Computed values

compound & symmetry & case & measured & theory & remark & result \\
\hline
cubic AlAs & - & 2 GPa & AlAs (zincblende, F-43m) at ambient pressure: smallest direct gap = 3.03 eV (300 K, excitonic gap, photoluminescence) & GLLB-SC & - & calculated smallest direct gap 3.305 eV \\
Mg2 S1 Se1 & P-4m2, tetragonal & ε_biax = +2.4% in the (001) plane & - & PET-OMat-S (machine-learned potential) & - & energy relative to the unstrained cell 3.997 meV/atom; mean in-plane stress, positive in tension 1.044 GPa \\
Mo1 N1 & C2/m, monoclinic & - & Mo1 N1 (P63mc): volume = 10.01 Å³/atom (diffraction) & rev-vdW-DF2 & - & volume 11.6 Å³ per atom \\
Al1 As1 In1 P1 & Pm, monoclinic & +3% uniaxial deformation along [010] & - & GGA-PBEsol & - & calculated smallest direct gap 0.906 eV \\
Al1 Cu2 O4 Sc1 & P-3m1, trigonal & - & - & MACE-MPA-0 (machine-learned potential) & without LO-TO splitting & highest zone-center phonon frequency 727 cm⁻¹ \\
Ag2BiO3 & Pc & +3.38% shear strain between [100] and [010] & Ag2BiO3 (Pnn2): optical gap = 1.25 eV (roughly, at an unstated temperature, by spectroscopic ellipsometry, on a polycrystal) & r²SCAN & - & calculated smallest direct gap 0.981 eV \\
vacancy-ordered double perovskite Rb2SnCl6 & Fm-3m & +3% uniaxial strain along [110] & unstrained Rb2SnCl6 (Fm-3m): optical gap = 4.42 eV (powder, diffuse reflectance) & HSE & - & calculated band gap 3.83 eV \\
SnSiGe2 & P-4m2 & +1.2% uniaxial strain along [001] & - & r²SCAN & - & energy relative to the unstrained cell 0.864 meV/atom; uniaxial stress, positive in tension 1.091 GPa \\
rock-salt PbSe & Fm-3m & - & band gap = 0.28 eV (cubic) & HSE & - & calculated band gap 0.63 eV \\
PtCu2Ti & F-43m & - & - & GGA-PBE & - & density 10.87 g/cm³; mean distance to the nearest neighbour 2.638 Å; lattice constant a 6.092 Å; mean distance from the Pt site to its 8 nearest neighbours 2.638 Å \\
Ge3 Si1 & P-6m2, hexagonal & - & - & r²SCAN & - & calculated band gap 0.40 eV \\
Se2 Te3 Zn5 & I-4m2, tetragonal & +3% uniaxial deformation along [001] & - & PET-OMat-S+D3(BJ) (machine-learned potential) & - & energy relative to the unstrained cell 2.861 meV/atom; uniaxial stress, positive in tension 1.223 GPa \\